{"formula": "trigonal Ga2 N1 P1(11-20) surface", "sg": "P3m1, #156", "case": "5.3 Å film", "xc": "PBE", "ionization energy [eV]": 5.40}
{"formula": "monoclinic Ge1 P1", "sg": "C2/m, #12", "case": "two-dimensional crystal, 2 layers", "xc": "PBE+D3(BJ)", "ionization energy [eV]": 4.92}
{"formula": "Hf1 S4 Se4 Sn3", "case": "two-dimensional crystal", "xc": "LDA", "ionization energy [eV]": 6.46}
{"formula": "zinc-blende GaP", "sg": "F-43m", "case": "(110) surface, 5.8 Å film", "lab value": "ionisation energy = 6.01 eV ((110) face)", "xc": "PBE+SOC", "ionization energy [eV]": 5.40}
{"formula": "trigonal ordered AlP0.25As0.5Sb0.25(11-20) surface", "sg": "P3m1, #156", "case": "10.2 Å film", "xc": "PBE", "ionization energy [eV]": 5.00}
{"formula": "Li2ClF", "sg": "P4/mmm", "case": "(110) surface, 9.5 Å film", "xc": "r2SCAN+D3(BJ)", "remark": "doubtful: the cells may differ in a second way, such as a distortion that only some of them made, so their differences needn't come from the stated change", "ionization energy [eV]": 8.04}
{"formula": "trigonal Si5 Sn1(11-20) surface", "sg": "P3m1, #156", "case": "8.0 Å film, hydrogen-capped", "xc": "PW91", "ionization energy [eV]": 4.77}
{"formula": "wurtzite HgS(10-10) surface", "case": "7.2 Å film", "lab value": "HgS (phase not stated): ionisation energy = 5.9 eV (photoelectric threshold)", "xc": "r2SCAN+D4", "ionization energy [eV]": 5.74}
{"formula": "orthorhombic Ag2 Ba1 Se4 Sn1(010) surface", "sg": "I222, #23", "case": "7.7 Å film", "xc": "HSE06@PBE", "ionization energy [eV]": 6.33}
{"formula": "wurtzite CdO(11-20) surface", "sg": "P63mc, #186", "case": "5.5 Å film", "xc": "HSE03", "ionization energy [eV]": 6.48}
{"formula": "Ga4TeSe2S", "sg": "P2/m", "case": "sheet, 1 layer", "xc": "PBE+D3(BJ)", "remark": "doubtful", "ionization energy [eV]": 5.60}
{"formula": "Ga1 N1", "case": "slab model of the (10-10) surface, about 8 Å thick", "xc": "PBE0@PBE", "ionization energy [eV]": 6.91}